We ran PET-MAD-S 1.6 (machine-learned potential) on Ti3Zr3Au2 [No. 155] (remark: without LO-TO splitting) and found that its maximum zone-center phonon frequency (no LO-TO splitting) is 246 1/cm.

When HfTe [No. 109] is calculated with LDA+SOC (remark: without LO-TO splitting), the maximum zone-center phonon frequency (no LO-TO splitting) is 194 1/cm.

When sodium bismuth fluoride [No. 123] is calculated with SevenNet-l3i5 (machine-learned potential) (remark: without LO-TO splitting), the maximum zone-center phonon frequency (no LO-TO splitting) is 365 1/cm.

We ran r2SCAN meta-GGA on LaRhSi [No. 129] (keeping the CaRhSi lattice) (remark: without LO-TO splitting) and found that its maximum zone-center phonon frequency (no LO-TO splitting) is 351 1/cm.

We ran optB88-vdW on RbLi2AsBr6 [R-3] (remark: without LO-TO splitting) and found that its maximum zone-center phonon frequency (no LO-TO splitting) is 315 1/cm.

We ran GGA-PBEsol on TaMoSi [No. 69] (remark: without LO-TO splitting) and found that its maximum zone-center phonon frequency (no LO-TO splitting) is 457 1/cm.

We ran PET-OMAD-S (machine-learned potential) on SrLaAg2Ga2 [No. 164] (uniaxial [11-20] strain of +1.2%) (remark: without LO-TO splitting) and found that its maximum zone-center phonon frequency (no LO-TO splitting) is 162 1/cm.

We ran GGA-PBEsol on cesium dichloroiodide [No. 194] (remark: without LO-TO splitting) and found that its maximum zone-center phonon frequency (no LO-TO splitting) is 281 1/cm.

When sulfuryl chloride [No. 43] is calculated with rVV10 (remark: without LO-TO splitting), the maximum zone-center phonon frequency (no LO-TO splitting) is 1332 1/cm.

We ran SevenNet-0 (machine-learned potential) on Ca2MgTe3 [No. 164] (remark: without LO-TO splitting) and found that its maximum zone-center phonon frequency (no LO-TO splitting) is 218 1/cm.

In experiments on unstrained ZnS (F-43m), the highest zone-centre phonon is 278 cm⁻¹ (at 16 K, by Raman scattering). When zinc sulphide [No. 156] (-1.5% biaxial (10-10) strain at constant perpendicular cell length) is calculated with GGA-PBEsol (remark: without LO-TO splitting), the maximum zone-center phonon frequency (no LO-TO splitting) is 353 1/cm.

We ran r2SCAN meta-GGA on Cd4HgSSe4 [R3m] (+1.6% biaxial strain in the (0001) plane, other dimensions held) (remark: without LO-TO splitting) and found that its maximum zone-center phonon frequency (no LO-TO splitting) is 263 1/cm.

We ran Stillinger-Weber (force field) on Cd3HgZn2Te6 [No. 156] (remark: without LO-TO splitting) and found that its maximum zone-center phonon frequency (no LO-TO splitting) is 263 1/cm.

When Cr2PtAu5 [No. 139] is calculated with PET-OMat-S (machine-learned potential) (remark: without LO-TO splitting), the maximum zone-center phonon frequency (no LO-TO splitting) is 190 1/cm.

We ran MACE-MPA-0 (machine-learned potential) on CuPt2Si [C2/m] (remark: doubtful: it relaxed to a cell whose proportions differ from the given one's by over 8%; without LO-TO splitting) and found that its maximum zone-center phonon frequency (no LO-TO splitting) is 318 1/cm.

When Ti4CO [No. 10] is calculated with HSE06 hybrid DFT (remark: without LO-TO splitting), the maximum zone-center phonon frequency (no LO-TO splitting) is 664 1/cm.

We ran GGA-PBEsol on Na2LiAg3C6 [No. 155] (under uniaxial strain of +2.25% in the [11-20] direction, other dimensions fixed) (remark: without LO-TO splitting) and found that its maximum zone-center phonon frequency (no LO-TO splitting) is 1976 1/cm.

We ran r2SCAN meta-GGA on InAlPAs [Pmm2] (-1.5% uniaxial strain along [001]) (remark: without LO-TO splitting) and found that its maximum zone-center phonon frequency (no LO-TO splitting) is 411 1/cm.

When ZrSi4C5 [No. 156] (keeping the TiSi4C5 lattice) is calculated with GGA-PBEsol (remark: without LO-TO splitting), the maximum zone-center phonon frequency (no LO-TO splitting) is 944 1/cm.

We ran PET-OMat-S (machine-learned potential) on Li2Sr2PSb [P-6m2] (remark: without LO-TO splitting) and found that its maximum zone-center phonon frequency (no LO-TO splitting) is 419 1/cm.

We ran MACE-MPA-0 (machine-learned potential) on damiaoite (PtIn2) (under uniaxial strain of +2.25% in the [110] direction, other dimensions fixed) (remark: without LO-TO splitting) and found that its maximum zone-center phonon frequency (no LO-TO splitting) is 126 1/cm.

When ZrTaSeTe3 [No. 156] (+1% biaxial (0001) strain at constant perpendicular cell length) is calculated with r2SCAN+D3(BJ) (remark: without LO-TO splitting), the maximum zone-center phonon frequency (no LO-TO splitting) is 251 1/cm.

We ran MACE-MPA-0 (machine-learned potential) on LaSrMg4 [No. 216] (remark: without LO-TO splitting) and found that its maximum zone-center phonon frequency (no LO-TO splitting) is 249 1/cm.

When LaBiO4 [No. 15] is calculated with HSE06 hybrid DFT (remark: without LO-TO splitting), the maximum zone-center phonon frequency (no LO-TO splitting) is 652 1/cm.

Experiment gives unstrained AlSb (F-43m) a highest zone-centre phonon of 319 cm⁻¹ (infrared reststrahlen reflectivity). We ran GGA-PBEsol on aluminum antimonide [No. 216] (uniaxial [110] strain of +2%) (remark: without LO-TO splitting) and found that its maximum zone-center phonon frequency (no LO-TO splitting) is 311 1/cm.

Experimentally, MgS (Fm-3m) has a highest zone-centre phonon of 240 cm⁻¹ (infrared spectroscopy). When B3 magnesium sulfide is calculated with GGA-PBEsol (remark: without LO-TO splitting), the maximum zone-center phonon frequency (no LO-TO splitting) is 334 1/cm.

When Hg4S2SeTe [No. 121] is calculated with Stillinger-Weber (force field) (remark: without LO-TO splitting), the maximum zone-center phonon frequency (no LO-TO splitting) is 335 1/cm.

When YSc3Al4Pb4 [No. 8] (keeping the YSc3Al4Ge4 lattice) is calculated with GGA-PBEsol (remark: without LO-TO splitting), the maximum zone-center phonon frequency (no LO-TO splitting) is 366 1/cm.

When V2MoRu [No. 123] is calculated with MACE-MPA-0 (machine-learned potential) (remark: without LO-TO splitting), the maximum zone-center phonon frequency (no LO-TO splitting) is 275 1/cm.

We ran GGA-PBEsol on D019 MoIr3 (+2.4% biaxial (11-20) strain at constant perpendicular cell length) (remark: without LO-TO splitting) and found that its maximum zone-center phonon frequency (no LO-TO splitting) is 197 1/cm.

We ran GGA-PBEsol on HgHfBr6 [No. 148] (keeping the HgHfCl6 lattice) (remark: without LO-TO splitting) and found that its maximum zone-center phonon frequency (no LO-TO splitting) is 228 1/cm.

We ran r2SCAN meta-GGA on Ruddlesden-Popper Ba2SnO4 [I4/mmm] (+1.6% biaxial strain in the (001) plane) (remark: without LO-TO splitting) and found that its maximum zone-center phonon frequency (no LO-TO splitting) is 548 1/cm.